Simulation summary

Task: estimate the SCAN+rVV10 result for LiZn2SbSe4 [I-42m, #121].
Answer: volume 25.3 Å³/atom

Task: estimate the GGA-PBEsol result for Mn6BGe2 [P-62m].
Answer: volume 11.1 Å³/atom

Task: estimate the GGA-PBEsol result for hcp Nb [P63/mmc, #194].
Answer: volume 18.0 Å³/atom
When Nb (Im-3m) is measured, the volume is 18.56 Å³/atom (diffraction).

Task: estimate the GGA-PBEsol result for B5AlN4P2 [R3, #146] (-1% biaxial strain in the (0001) plane).
Answer: volume 8.7 Å³/atom

Task: estimate the GGA-PBEsol result for AuCuFe2O4 [P-6m2, #187] (-2.4% biaxial strain in the (0001) plane) (remark: doubtful: it relaxed to a cell whose proportions differ from the given one's by over 8%).
Answer: volume 10.1 Å³/atom

Q: What does r2SCAN+D3(BJ) give for Cu3Cd2AsO6 [C2/m]?
A: The volume is 12.8 Å³/atom.

Q: What does r2SCAN+D3(BJ) give for NbSn2S2Se4 [P3m1, #156] (-1.2% biaxial strain in the (0001) plane)?
A: The volume is 23.4 Å³/atom.

Task: estimate the r²SCAN result for LaWO4 [C2/c, #15] (-1% biaxial strain in the (010) plane).
Answer: volume 13.5 Å³/atom

Q: What does GGA-PBEsol give for BeHgZn3Se5 [C222] (C2 order with 40% unlike pairs) (remark: doubtful: it relaxed to a cell whose proportions differ from the given one's by over 8%)?
A: The volume is 22.4 Å³/atom.

Q: What does MS1 give for FeS [P-6m2] (at 3 GPa) (remark: not the ground state; doubtful)?
A: The volume is 14.8 Å³/atom.
Measurements on FeS (P-62c) at ambient pressure find a volume of 15.08 Å³/atom (294 K, diffraction).

Task: estimate the PET-MAD-S 1.6 (machine-learned potential) result for HfZrIn6 [P4/nmm, #129].
Answer: volume 22.1 Å³/atom

Q: What does r²SCAN give for ZrPd7 [Fm-3m, #225] (at 3 GPa)?
A: The volume is 15.3 Å³/atom.

Task: estimate the PET-OMat-S+D3(BJ) (machine-learned potential) result for C31H19N3 [Cc, #9] (at 1.5 GPa).
Answer: volume 9.0 Å³/atom
In the lab, C31H19N3 (Cc) at ambient pressure shows a volume of 10.31 Å³/atom (102 K, diffraction).

Task: estimate the optB88-vdW result for B2 MgLa [Pm-3m].
Answer: volume 30.7 Å³/atom
Experiment gives MgLa (Pm-3m) a volume of 31.05 Å³/atom (diffraction).

Task: estimate the r²SCAN result for CoAuIn [Imma, #74].
Answer: volume 18.9 Å³/atom

Q: What does GGA-PBEsol give for VCuCd2 [P4/mmm, #123] (remark: not the ground state)?
A: The volume is 16.4 Å³/atom.